Within HSE06, delafossite silver indium oxide (-3% uniaxial strain along [11-20]) is found to have an atomic volume of 14.6 Å³/atom. As measured, unstrained AgInO2 (R-3m) has a volume of 14.63 Å³/atom (diffraction).
Within GAM, SnSe2 (tin diselenide) (I-42d) (-4.5% uniaxial strain along [110]) is found to have an atomic volume of 34.8 Å³/atom. Experimentally, unstrained SnSe2 (P-3m1) has a volume of 25.73 Å³/atom (diffraction).